Computed values

r²SCAN predicts that tetragonal La₂Cu₃AgAs₄ in #115 has an elastic constant (C11) of 136 GPa, an elastic constant (C12) of 73.2 GPa, an elastic constant (C13) of 69.6 GPa, an elastic constant (C33) of 141 GPa, an elastic constant (C44) of 43.5 GPa and an elastic constant (C66) of 18.7 GPa. r²SCAN+U predicts that orthorhombic Ca₃MnO₄ in #47 has a mean Bader charge (Ca) of 1.52 e, a mean Bader charge (Mn) of 1.45 e and a mean Bader charge (O) of -1.50 e. r²SCAN+rVV10 predicts that tetragonal Cs₂AtBr₇ in #139 has a mean electron mass of 0.37 electron masses. r²SCAN gives Li3Zn2 in R-3m an absorption of a small sphere in water (400 to 700 nm) of 46 μm²/μm³ and an absorption of a small sphere in water (700 to 1350 nm) of 3.2 μm²/μm³. r²SCAN gives Sr2AgAl3Ge4 in P-4m2 a states at the Fermi level of 0.19 per eV per atom. r²SCAN gives tetragonal TaCo₄Zn₃ in #139 a mean Bader basin volume (Ta) of 13.4 Å³, a mean Bader basin volume (Co) of 12.6 Å³ and a mean Bader basin volume (Zn) of 11.6 Å³. r²SCAN gives ScAgZnIn in F-43m an electrons per atom (filled shells, Sc 3d) of 2.1, a band centre from the Fermi level (filled shells, Sc 3d) of -2.17 eV, an electrons per atom (filled shells, Ag 4d) of 9.7, a band centre from the Fermi level (filled shells, Ag 4d) of -5.84 eV, an electrons per atom (filled shells, Zn 3d) of 10 and a band centre from the Fermi level (filled shells, Zn 3d) of -8.00 eV. r²SCAN predicts that ScTiCo2Sb2 in Pmn21 has a net moment of 0.08 μB per atom. r²SCAN+rVV10 gives triclinic C₁₁H₈FeN₄O₇ in #2 an electrons per atom (filled shells, Fe 3d) of 6.1, a band centre from the valence band top (filled shells, Fe 3d) of -3.65 eV, an electrons per atom (filled shells, C 2p) of 2.3, a band centre from the valence band top (filled shells, C 2p) of -6.93 eV, an electrons per atom (filled shells, O 2p) of 4.9 and a band centre from the valence band top (filled shells, O 2p) of -5.88 eV. HSE06 gives LiLuTeS in P3m1 a calculated least direct gap of 3.58 eV, a calculated band gap with spin-orbit coupling of 2.15 eV and a calculated least direct gap with spin-orbit coupling of 3.22 eV. r²SCAN+rVV10 gives monoclinic C₁₂H₈Cl₂N₂ in #14 an electron mass (along b) of 3.5 m_e and an electron mass (at 8° from a) of 5.5 m_e. r²SCAN predicts that hexagonal LaRh₆Ge₃As in #187 has a states at the Fermi level per eV per atom of its element (La 5d) of 0.30, a states at the Fermi level per eV per atom of its element (La 4f) of 0.049, a states at the Fermi level per eV per atom of its element (Rh 4d) of 0.35, a states at the Fermi level per eV per atom of its element (Ge 4s) of 0.036, a states at the Fermi level per eV per atom of its element (Ge 4p) of 0.14 and a states at the Fermi level per eV per atom of its element (As 4s) of 0.057. r²SCAN gives orthorhombic TbNi₄Si in #65 a shear modulus of 77.8 GPa, a Young's modulus of 202 GPa, a Poisson ratio of 0.30, a density of 8.78 g/cm³, a hydrostatic bulk modulus of 169 GPa and a universal anisotropy index of 0.17. r²SCAN gives Sr2ZnNbO6 in C2/m a plasma frequency of 2.24 eV, a rms Fermi velocity of 2.91 ×10⁵ m/s, a resistivity times mean free path of 32.6 ×10⁻¹⁶ Ω m², a lowest plasma frequency of 2.19 eV, a highest plasma frequency of 2.29 eV and a resistivity times mean free path along best axis of 31.3 ×10⁻¹⁶ Ω m². r²SCAN+rVV10 predicts that cubic Cs₂NaZrCl₆ in #225 has an energy of formation of -2.27 eV per atom. r²SCAN shifted to the HSE06 gap gives 10H-SiC in #156 a refractive index at long wavelengths of 2.50, an electronic permittivity of 6.25, a refractive index at 589 nm of 2.57, a birefringence at long wavelengths of 0.037, a birefringence at 589 nm of 0.045 and a Abbe number of 31. Experimentally, SiC (F-43m) has an electronic permittivity of 6.52. Experimentally, SiC (hexagonal (synthetic moissanite), P63mc) has a size of the birefringence of 0.043 (single crystal, at 589 nm). Experimentally, SiC (wurtzite, P63mc) has a refractive index of 2.648 (at 589.5 nm). r²SCAN predicts that trigonal ordered Hf₀.₅Zr₀.₅As in #164 has a calculated band gap with spin-orbit coupling of 0.00 eV. r²SCAN gives PdCuAl2 in P4/mmm a mean Bader charge (Pd) of -2.21 e, a mean Bader charge (Cu) of -1.13 e and a mean Bader charge (Al) of 1.67 e. r²SCAN shifted to the HSE06 gap gives NiPu2O8 in C2/m a calculated onset above band gap of 0.25 eV, an onset of direct absorption at 10 per μm of 2.59 eV, a direct absorption at 589 nm of 0.00 per μm and an efficiency of an ideal solar cell 0.5 μm thick by direct absorption of 11.2 %. r²SCAN gives tetragonal Mg₂HfPt₉ in #123 a permittivity at 633 nm (ε1) of 11 and a permittivity at 633 nm (ε2) of 26. r²SCAN+rVV10 gives monoclinic CsAcGeS₄ in #11 a nearest neighbours (Ge–S) of 2.18 Å, a nearest neighbours (Ac–S) of 3.00 Å and a nearest neighbours (Cs–S) of 3.56 Å. r²SCAN predicts that monoclinic Ca₈AgZn₂ in #12 has a bulk over shear modulus of 2.17, a longitudinal sound speed of 3.86 km/s, a transverse sound speed of 2.06 km/s, a mean sound speed of 2.30 km/s, a Debye temperature of 216 K and a minimum lattice thermal conductivity of 0.44 W/(m K). r²SCAN+U gives FeSb(P2O7)2 in Pna21 a mean Bader basin volume (Fe) of 7.6 Å³, a mean Bader basin volume (Sb) of 8.4 Å³, a mean Bader basin volume (P) of 2.8 Å³ and a mean Bader basin volume (O) of 15.7 Å³. r²SCAN predicts that Ba3MgPa2O9 in P-3m1 has a calculated least direct gap with spin-orbit coupling of 3.19 eV. r²SCAN+rVV10 predicts that cubic LiIn₃Cl₆ in #225 has an electron density of states mass of 0.55 m_e, an effective density of conduction states at 300 K of 1e+19 per cm³, a distance to the next conduction band of 2.80 eV, a hole mass of 1.1 m_e, a hole density of states mass of 3.1 m_e and an effective density of valence states at 300 K of 1.4e+20 per cm³. r²SCAN gives V2W5 in C2/m an electrons per atom (filled shells, V 3d) of 3.9, a band centre from the Fermi level (filled shells, V 3d) of -1.77 eV, an electrons per atom (filled shells, W 5d) of 5.0 and a band centre from the Fermi level (filled shells, W 5d) of -2.64 eV. r²SCAN predicts that Ir2ZnGa2 in P4/mbm has an absorption of a small sphere in water (400 to 700 nm) of 17 μm²/μm³ and an absorption of a small sphere in water (700 to 1350 nm) of 6.8 μm²/μm³. r²SCAN+U shifted to the HSE06 gap gives AgZnNiF6 in C2/c a calculated onset above band gap of 0.18 eV, an onset of direct absorption at 10 per μm of 2.43 eV, a direct absorption at 589 nm of 0.00 per μm and an efficiency of an ideal solar cell 0.5 μm thick by direct absorption of 15.9 %. r²SCAN+rVV10 predicts that LaPoI in Pmmn has a field gradient Vzz (I) of -9.97 ×10²¹ V/m², a field gradient's asymmetry (I) of 0.24, a quadrupole coupling size (I) of 166 MHz and a highest NQR line (I) of 49.2 MHz. r²SCAN gives rhombohedral Li₈HgGa₂ in #166 an interband ε2 (3 eV) of 3.9 and an interband ε2 (5 eV) of 3.5. r²SCAN+rVV10 gives orthorhombic NaAuNpSe₃ in #63 a site moments (Au) of -0.05 μB and a site moments (Np) of 3.12 μB. r²SCAN+rVV10 gives K2GeBr2Cl2 in I4/mmm an energy above hull of 40 meV/atom, a cohesive energy of 3.18 eV/atom and a density of 2.93 g/cm³.